First-principles data

With PET-OMAD-S (machine-learned potential), we obtain for CuPt<sub>2</sub>Zn (space group I4/mmm) a volume of 14 Å³/atom.
With DFT-r2SCAN, we obtain for SeSn<sub>3</sub>Te<sub>2</sub> (space group I4/mmm) (at 2 GPa) a calculated band gap of 0.0 eV.
With M05-2X, we obtain for C<sub>13</sub>H<sub>17</sub>Br<sub>2</sub>N<sub>5</sub>O<sub>2</sub>Pt (space group P-1) (in the unit cell of C<sub>13</sub>H<sub>17</sub>Cl<sub>2</sub>N<sub>5</sub>O<sub>2</sub>Pt) a calculated smallest direct gap of 5.816 eV.
Calculations on copper germanium sulfide (space group Imm2) ((001) in-plane biaxial strain of +1%) with DFT-HSE06 (remark: doubtful) yield a calculated band gap of 0.6 eV. In experiments on unstrained Cu2GeS3 (Cc), the band gap is 1.59 eV (exciton photoluminescence).